Simulation summary

half-Heusler TiPtGe (F-43m), (110) surface, 8.4 Å film; HSE (remark: doubtful: the step to a band edge, which was taken from another method's bands, may not hold here); theoretical smallest direct gap 0.338 eV
HfGeO₄ (C2/c, #15), neutral germanium vacancy defect (VGe), 24-atom cell, from the pure elements; PET-OMat-S (machine-learned potential); formation energy 10.4 eV
CdZn₂S₃ (P3m1, #156), neutral zinc vacancy defect (VZn) (site 2 of 4), 36-atom cell, from the pure elements; r²SCAN (remark: doubtful: it includes the strain energy of another functional's geometry); formation energy 4.8 eV
trigonal Se (P3₁21, #152), substitutional antimony (SbSe), 1 in 27; vdW-DF-C09; theoretical gap between filled and empty levels 0.000 eV
wurtzite InN (P63mc), neutral N vacancy, 36-atom cell, In-rich; optB88-vdW (remark: doubtful: it includes the strain energy of another functional's geometry); formation energy 1.4 eV
GeSiCSn (P3m1, #156), antimony dopant on a tin site (SbSn), 1 in 9; GGA-PBE; density of states within about 0.4 eV of the Fermi level 0.137 states/eV per atom
TaVNb2Se10 (Pm); GGA-PBEsol (remark: doubtful: the cell and its end members may not have kept one structure); energy of mixing from TaNbSe5 and VNbSe5 in the P2/m structure 3.043 meV/atom
Bi₂Te₂S (R3m, #160), two-dimensional crystal, 2 layers; PBE+D3(BJ); cleavage energy 0.5 J/m²
chalcopyrite CuAlSe₂; GGA-PBE; volume 22 Å³ per atom [experimental value: volume 21.54 Å³/atom (diffraction)]
Ag₂Li₄BiSb (P4/nmm, #129), neutral bismuth-on-antimony antisite defect (BiSb), 32-atom cell; GGA-PBEsol; density of states within about 0.4 eV of the Fermi level 0.174 states/eV per atom
Cd₂ZnSSe₂ (I4̄m2, #119), (100) surface plane, 4.2 Å film; r²SCAN; mean distance to the nearest neighbour 2.424 Å; distance between the film's outermost nuclei 2.878 Å; shortest distance between two atoms 2.368 Å
ScNbS₂Se₂ (P3m1, #156), chlorine dopant on a selenium site (ClSe) (next to 3 Sc), 25% Cl; PBE+D3(BJ) (remark: doubtful); lattice constant a 3.428 Å; lattice constant c 12.13 Å; mean distance from the doped site to its 3 nearest neighbours 2.634 Å
stishovite (SiO₂) (P4₂/mnm, #136), (100) surface plane, 8.5 Å film; DFT-LDA; electron affinity 4.2 eV [experimental value: SiO2 (amorphous): electron affinity 0.9 eV (298 K)]
Nb2W2Mo (C2/m); DFT-LDA; lattice constant a 13.03 Å; lattice constant b 4.475 Å; lattice constant c 2.745 Å; density 13.61 g/cm³; mean distance to the nearest neighbour 2.692 Å; β of the conventional cell 97.94 °
TaWMoP₃ (P3m1, #156), (112̄0) surface plane, 8.1 Å film; PET-OMat-S (machine-learned potential); surface energy 2.3 J/m²
Al, (111) surface plane, 7.0 Å film; MS2; work function 3.8 eV [experimental value: work function 4.3 eV (single crystal, (111) face)]
GeSi₅ (I4̄m2, #119); GGA-PBEsol; lattice constant a 3.876 Å; lattice constant c 16.42 Å; density 2.869 g/cm³; mean distance to the nearest neighbour 2.365 Å; shortest distance between two atoms other than H 2.359 Å
MoSSe (P3̄m1, #164), two-dimensional crystal, 1 layer; PBE+D3(BJ); formation energy -0.7 eV per atom
Bi2Sb4Se2Te7 (Cm); SevenNet-0+D3(BJ) (machine-learned potential); volume 31 Å³ per atom
geikielite (MgTiO3) (R-3), (0001) surface, 9.2 Å film; r2SCAN+rVV10; electron affinity 1.9 eV
Na₄MgTe₂Br₂ (I4/mmm, #139); GGA-PBE; density 3.494 g/cm³; mean distance to the nearest neighbour 2.871 Å; lattice constant a 5.935 Å; lattice constant c 14.34 Å; mean distance from Br to its 6 nearest neighbours 2.980 Å
KNaTe (Pnma), (001) surface, 9.4 Å film; PBE0@PBE; ionization potential 4.4 eV
rhombohedral Sb₂Se₃ (R3̄m, #166), two-dimensional crystal, 1 layer; PBE+D3(BJ); ionization potential 5.4 eV [experimental value: Sb2Se3 (orthorhombic, Pbnm setting, Pnma): ionisation energy 5.13 eV ((100) face, XPS valence band edge and secondary electron cut-off)]
ordered W₀.₅Mo₀.₅GeSi (P4mm, #99), (110) surface plane, 7.0 Å film; r²SCAN; density of states within about 0.2 eV of the Fermi level 0.689 states/eV per atom